First-principles data

* CaScGa (P63/mmc): PET-OMat-S (machine-learned potential) bulk modulus 45 GPa
* YPdZn₄ intermetallic (#160): PBEsol (remark: doubtful: the cell is unstable against strain in DFT) single-crystal elastic constant C11 128.8 GPa, single-crystal elastic constant C12 93.05 GPa, single-crystal elastic constant C13 80.53 GPa, single-crystal elastic constant C33 158.2 GPa, single-crystal elastic constant C44 6.22 GPa
* NiAl₃ intermetallic (#12), +2% uniaxial strain along [100]: r2SCAN+rVV10 electronic DOS in a window of about ±0.2 eV centered on the Fermi energy 0.449 states/eV per atom, average Fermi velocity 6.927 10⁵ m/s
* Mg₂PbSiSb₄ (#82), -0.8% biaxial strain in the (001) plane: PBEsol lowest q = 0 optical phonon frequency ν_opt (minus sign if imaginary) 31.32 cm-1
* C15b Laves phase MgCu₄Sn: HSE06 lowest q = 0 optical phonon frequency ν_opt (minus sign if imaginary) 70.14 cm-1
* HfZr₃Se₆Te₂ (#156): r2SCAN+D3(BJ) lowest q = 0 optical phonon frequency ν_opt (minus sign if imaginary) 15.65 cm-1
* cadmium zinc sulfide CdZn₃S₄ (#160), at 1.5 GPa: DD-r2SCANH calculated min. direct gap 3.311 eV; vs experimental value: Cd0.25Zn0.75S (alloy, P63mc): band gap = 3.2 eV (film, optical absorption)
* TaW2MoP4 (Pmm2): optB88-vdW heat of formation -0.56 eV/atom
* Sr₂CN₂BrI (#8): PBEsol calculated min. direct gap 4.329 eV
* Sc2Te3 (R-3c): PET-OMAD-S (machine-learned potential) average volume per atom 29.3 A^3/atom; vs experimental value: Sc2Te3 (Fddd): volume = 29.41 Å³/atom (298 K, diffraction)
* tin germanide SnGe₄ (#160), +0.8% uniaxial strain along [0001]: r2SCAN calculated energy band gap 0.00 eV
* YCuSe2 (R-3m): rev-vdW-DF2 (remark: without LO-TO splitting) ω_max(Γ) 302 cm-1
* V₄ZnGeC₂ (#187): TM heat of formation -0.51 eV/atom
* indium gallium aluminum antimonide InGa₃Al₂Sb₆ (#25): PET-OMAD-S+D3(BJ) (machine-learned potential) elastic Debye temperature θD 237.1 K
* copper chromium selenide CuCrSe₂ (#160): HSE12s largest local magnetic moment (spin contribution) 3.209 μB
* Pb₇Se₂Te₅ (#12): AM05 (remark: doubtful) directionally averaged hole effective mass (harmonic mean) 0.116 m0
* AgCd₂GaSe₂S₂ (#42): r2SCAN average volume per atom 25.1 A^3/atom
* cubic BaMoO₃, +2.4% biaxial strain in the (001) plane: PBEsol average volume per atom 13.3 A^3/atom
* yttrium indium oxide YInO₃ (#62): r2SCAN calculated energy band gap 3.43 eV; vs experimental value: YInO3 (P63cm): band gap = 3.8 eV (powder, diffuse reflectance edge)
* indium gallium phosphide InGaP₂ (#65): PBEsol calculated energy band gap 0.96 eV; vs experimental value: Ga0.5In0.5P (alloy, F-43m): band gap = 1.9 eV (298 K, direct, disordered, lattice-matched to GaAs, spectroscopic ellipsometry)
* AgSeO4 (P-1): PBEsol lowest q = 0 optical phonon frequency ν_opt (minus sign if imaginary) 61.01 cm-1
* CoZrF6 (R-3): r2SCAN (remark: without LO-TO splitting) ω_max(Γ) 657 cm-1
* Cu3In4 (Cmmm): PET-OMAD-S (machine-learned potential) isotropic shear modulus μ (Hill approximation) 6.98 GPa, E_VRH 20.29 GPa, isotropic Poisson ratio (VRH) 0.453, longitudinal wave velocity of the polycrystalline aggregate 3.109 km s⁻¹, aggregate shear-wave velocity VS 0.910 km s⁻¹, elastic Debye temperature θD 117.2 K
* BaLa₂Hg₃ intermetallic (#123), on the lattice of CaLa2Hg3: HSE06 lowest q = 0 optical phonon frequency ν_opt (minus sign if imaginary) 45.46 cm-1